Compound, Space group, Case, Functional, Remark, Result, experiment
half-Heusler ScPtBi, -, (110) facet, r2SCAN+rVV10, -, surface formation energy 1.35 J/m², -
tetragonal BaTaO2N, P4/mmm, -, HSE, -, mean atomic volume 13.7 Å3/atom, -
La3Al4Si6, P-3m1, (10-15) surface, r²SCAN, -, surface formation energy 0.91 J/m², -
Ag16Cd7TcSi8O32, P1, -, r²SCAN, -, formation energy -1.46 eV per atom, -
titanite-type CaSi2O5, -, -, r2SCAN+rVV10, -, specific surface energy of the easiest face in its most favourable termination 0.77 J/m², -
rhombohedral ordered Sn0.125Ge0.875Te, R3m, point defect Li_i, a hydrogen-like model (on r2SCAN+rVV10's band mass), a hydrogen-like estimate, "position of the defect's donor level below E_CBM 0.00 eV; deepest defect energy level (above the VBM or below the CBM, whichever is closer) 0.00 eV", -
hexagonal HfTiAl, P6_3/mmc, -, r²SCAN, -, mean atomic volume 18.1 Å3/atom, -
tetragonal NiSi3P4, I-42m, "(103) facet, no spin", r²SCAN, -, surface formation energy 1.03 J/m², -
Aurivillius-phase SrBi2Ta2O9, Cmc2_1, -, r²SCAN, -, self-trapped hole (STH) level above E_v 1.78 eV; self-trapping energy E_ST of a hole 0.62 eV, -
chalcopyrite ZnSiAs2, -, (110) facet, r2SCAN+rVV10, -, semi-local DFT electron affinity (EA) 3.85 eV; semi-local DFT ionization potential (IP) 5.20 eV, -
TbTeI, Pmmn, interstitial H, "r2SCAN+rVV10, against HSE06's band edges", 4f levels left out, "deepest defect energy level (above the VBM or below the CBM, whichever is closer) 0.87 eV; position of the defect's donor level below E_CBM 1.12 eV; acceptor ionization energy ΔE_A from the valence band edge 0.87 eV; H⁺ interstitial formation energy at the valence band edge 0.95 eV", -
monoclinic AgGeSiP3, Cm, (010) facet, r²SCAN, -, surface formation energy 0.66 J/m², -
tetragonal In2AlSb3, I-4m2, point defect Si_i, "r2SCAN+rVV10, against HSE06's band edges", -, "position of the defect's donor level below E_CBM 0.26 eV; acceptor ionization energy ΔE_A from the valence band edge 0.68 eV; deepest defect energy level (above the VBM or below the CBM, whichever is closer) 0.44 eV", -
Cu8Sn, I4/mmm, -, r²SCAN, -, ΔE for the lowest-energy site swap of two unlike atoms -0.04 eV, -
TaRu7, P-6m2, interstitial Ni, r²SCAN, -, binding energy of a single interstitial Ni atom -4.52 eV; volume change on inserting one Ni atom 18.2 Å³; difference in total cell magnetic moment (with minus without one interstitial Ni atom) 0.00 Bohr magnetons, -
monoclinic Zn8MnAl15O32, C2/m, -, r2SCANh, -, theoretical energy band gap 2.22 eV, -
wurtzite-stannite Cu2MgSiS4, -, wavelength: 589, "HSE06 with independent particles, at long wavelengths", -, zero-frequency refractive index n(0) from HSE06 bands in the IPA 2.31; static-limit birefringence Δn(0) at the HSE06 independent-particle level 0.047, -
columbite-type MgNb2O6, -, -, HSE, -, theoretical lowest direct bandgap 5.30 eV; theoretical band gap with SOC 5.30 eV; density ρ 5.00 g/cm^3; energy above the convex hull of competing phases -43 meV atom⁻¹, "optical gap = 4.2 eV (single crystal, 15 K, optical absorption edge), density = 5.04 g/cm³ (columbite)"
rhombohedral K2Ag2Zn15, R-3m, -, r²SCAN, -, shear modulus G 29 GPa; modulus of elasticity in tension 76 GPa, -
Ag2GaAlSe4, I-4, -, r2SCAN+rVV10, -, ΔE for the lowest-energy site swap of two unlike atoms -0.02 eV, -
rhombohedral PbY4Ti3O14, R-3m, -, r²SCAN, -, shear modulus G 99 GPa; modulus of elasticity in tension 252 GPa, -
cubic ScPd6Sn, Fm-3m, -, r²SCAN, -, formation energy -0.68 eV per atom, -
clinopyroxene CaMnGe2O6, -, -, r²SCAN, -, theoretical energy band gap 1.31 eV, "band gap = 3.44 eV (powder, diffuse reflectance)"
rhombohedral InZr4Te8, R-3m, -, r²SCAN, -, magnetization M 0.00 μ_B/atom, -